First-principles data

tetragonal ordered CaZn$_2$In$_{0.5}$Ga$_{1.5}$ (P$\bar{4}$m2, #115); DFT-r2SCAN; cell volume per atom 19.7 Å^3/atom
RbLiBaF4 (Cmcm); DFT-r2SCAN; cell volume per atom 15.7 Å^3/atom
NaCeNiS3 (Cmcm); DFT-r2SCAN; cell volume per atom 21.9 Å^3/atom
triclinic C$_{16}$H$_{13}$FO$_2$S (P$\bar{1}$, #2); r²SCAN+rVV10; cell volume per atom 9.6 Å^3/atom
Li2HgSiO4 (I-42m); DFT-r2SCAN; cell volume per atom 11.1 Å^3/atom
MgNi3B (Pm-3m); DFT-r2SCAN; cell volume per atom 11.2 Å^3/atom
Na4DyEr3Se8 (R-3m); r²SCAN+rVV10; cell volume per atom 24.7 Å^3/atom
perovskite dysprosium ferrite; r²SCAN+U; cell volume per atom 11.2 Å^3/atom; vs experimental value: volume = 11.31 Å³/atom (293 K, diffraction)